DFT results

At the PBEsol level, rock-salt TaC in Fm-3m (at 4 GPa) shows a density of states within about 0.2 eV of the Fermi level of 0.308 states/eV per atom, a mean Fermi velocity of 9.724 10⁵ m/s, a Drude plasma energy (mean over directions) of 8.352 eV and a resistivity times mean free path, ρλ (mean over directions) of 6.911 10⁻¹⁶ Ω m². Experiment gives TaC (Fm-3m) at ambient pressure a plasma energy of 7.9 eV (fit to optical phase data).
According to PBEsol, Pd (+0.75% biaxial strain in the (001) plane) has a density of states within about 0.2 eV of the Fermi level of 2.129 states/eV per atom, a mean Fermi velocity of 2.987 10⁵ m/s, a Drude plasma energy (mean over directions) of 7.473 eV, a Drude plasma energy (in the basal plane) of 7.459 eV, a Drude plasma energy (along c) of 7.503 eV and a resistivity times mean free path, ρλ (mean over directions) of 4.008 10⁻¹⁶ Ω m². Measurements on unstrained Pd (Fm-3m) find a plasma energy of 5.5 eV and a plasma energy of 6.5 eV (crystalline, Drude range up to 0.16 eV, damping 0.16 eV, optical).
At the PBE level, hexagonal close-packed Na shows a density of states within about 0.2 eV of the Fermi level of 0.462 states/eV per atom, a mean Fermi velocity of 10.64 10⁵ m/s, a Drude plasma energy (mean over directions) of 6.052 eV, a Drude plasma energy (in the basal plane) of 6.047 eV, a Drude plasma energy (along c) of 6.060 eV and a resistivity times mean free path, ρλ (mean over directions) of 13.91 10⁻¹⁶ Ω m². When Na (Im-3m) is measured, the plasma energy is 5.7 eV (by fitting optical data) and the plasma energy is 5.91 eV (from optical plasma edge, core polarisation neglected). When Na (bcc, Im-3m) is measured, the plasma energy is 5.71 eV (optical).
According to PBEsol, Ni3Si in Pm-3m, no. 221 (-0.8% uniaxial strain along [110]) (remark: doubtful) has a density of states within about 0.2 eV of the Fermi level of 0.451 states/eV per atom.